First-principles data

DFT-PBEsol gives rhombohedral NaNiO2 a volume of 9.7 Å3/atom. Measurements on NaNiO2 (C2/m) find a volume of 9.98 Å³/atom (diffraction).

PBE+D3(BJ) gives rhombohedral GaAlP2 in R3m a ΔE_f of -0.52 eV/atom.

WC gives a sheet of NbSe2 (+2.4% biaxial strain in its plane) a density of states N(E) averaged over approximately E_F ± 0.2 eV of 0.915 states/eV per atom.

DFT (r2SCAN) gives orthorhombic HfZrTi2Si4 in Pmmm a longest Ti–X distance (X = first-shell neighbor) of 2.948 Å.

PBE+D3(BJ) gives hexagonal ZnGeN2 in P-6m2 (at 4 GPa) a (V − V_0)/V_0 of -4.809 %.

DFT-PBEsol predicts that cubic Fe in Fm-3m (remark: doubtful) has a K_0 of 314 GPa. As measured, Fe (α, Im-3m) has a bulk modulus of 168 GPa (300 K).

rev-vdW-DF2 gives Ti2Nb3Mo3 in Pmm2 a density of states N(E) averaged over approximately E_F ± 0.2 eV of 1.224 states/eV per atom.

DFT-PBEsol gives D019 Ti3Sn in P63/mmc a cell parameter a of 5.836 Å, a unit cell dimension c of 4.697 Å, a volumetric mass density of 6.288 g/cc, an avg. NN distance r_NN of 2.880 Å, a shortest Sn–neighbor distance in the first coordination shell of 2.906 Å and a longest Sn–X distance (X = first-shell neighbor) of 2.918 Å. Experiment gives it a = 5.92, c = 4.76 Å (D0_19) and a density of 6 g/cm³.

DFT-PBE predicts that cubic CaSrTi2O6 in Fm-3m has a volume of 12.0 Å3/atom.

PET-OMAD-S (machine-learned potential) gives orthorhombic ZrNbN2 in Pmm2 a K_0 of 262 GPa.

MACE-MPA-0 (machine-learned potential) predicts that rhombohedral Cd5S3Se2 in R3m has a ΔE_f of -0.64 eV/atom.

DFT-PBEsol predicts that NiN2O6 in Pa-3 (remark: doubtful) has a theoretical bandgap of 1.35 eV.

DFT-PBEsol predicts that rhombohedral PbCaTi2O6 in R3m has a volume of 11.9 Å3/atom.

DFT-PBE predicts that SiC in P63/mmc has a density of states N(E) averaged over approximately E_F ± 0.2 eV of 0.110 states/eV per atom.

DFT-PBEsol predicts that monoclinic YSc2Ga3N6 in Cm has a theoretical lowest direct bandgap of 1.098 eV.

DFT-PBEsol gives rhombohedral Co3In2Te2 in R-3m a volume of 18.2 Å3/atom.

PET-OMat-S (machine-learned potential) predicts that monoclinic HfMo2N3 in C2/m has a volume of 10.7 Å3/atom.

DFT-PBEsol gives ferroelectric LiNbO3 in R3c ([0001] axis strained uniaxially by -0.8%) a cell parameter a of 5.144 Å, a unit cell dimension c of 13.70 Å, a volumetric mass density of 4.691 g/cc, an avg. NN distance r_NN of 1.918 Å, a shortest Nb–neighbor distance in the first coordination shell of 1.885 Å and a longest Nb–X distance (X = first-shell neighbor) of 2.105 Å. In experiments on unstrained LiNbO3 (R3c), the density is 4.65 g/cm³ (congruent composition). In experiments on unstrained LiNbO3 (hexagonal, R3c), a = 5.147, c = 13.862 Å.

PBE+U predicts that monoclinic CsMnNiF5 in C2/c has a magnetic moment of 0.00 μ_B/atom.

GFN1-xTB (tight binding) predicts that tetragonal CoNi2Si6 in I4/mmm ([100] axis strained uniaxially by +1%) has a volume of 14.5 Å3/atom.

SevenNet-l3i5 (machine-learned potential) gives rhombohedral RbPF6 in R-3 a volume of 15.5 Å3/atom.

DFT-PBE gives wurtzite GaAs in P63mc (remark: doubtful: it includes the strain energy of another functional's geometry) a ΔE relative to the ZB phase of 12.46 meV per atom.

WC predicts that δ-NbN (lattice parameters set to ZrN values) has a density of states N(E) averaged over approximately E_F ± 0.2 eV of 0.573 states/eV per atom.

DFT-PBEsol predicts that Ge2SSe in R-3m (at 0.5 GPa) has a cell parameter a of 3.846 Å, a unit cell dimension c of 18.82 Å, a volumetric mass density of 5.295 g/cc and an avg. NN distance r_NN of 2.699 Å.